Calculated properties

SnPd6Ba2Si (C2/m) by r2SCAN -> volume 22.6 Å³ per atom
Ta4GeB3 (P63/mmc) by r2SCAN -> volume 13.4 Å³ per atom
SrCaLa2Se4 (P2/m) by r2SCAN+rVV10 -> volume 28.0 Å³ per atom
CuYCsCl5 (C2/c) by r2SCAN+rVV10 -> volume 29.7 Å³ per atom
Nb4Ti2Si3C3 (C2/c) by r2SCAN -> volume 13.5 Å³ per atom
Au3Mg4 (R-3m) by r2SCAN -> volume 19.1 Å³ per atom
C10H3Br2Cl2IN2 (P1) by r2SCAN+rVV10 -> volume 16.4 Å³ per atom; vs lab value: volume 16.71 Å³/atom (110 K, diffraction)
TiK2Te2Se (P-1) by r2SCAN+rVV10 -> volume 35.8 Å³ per atom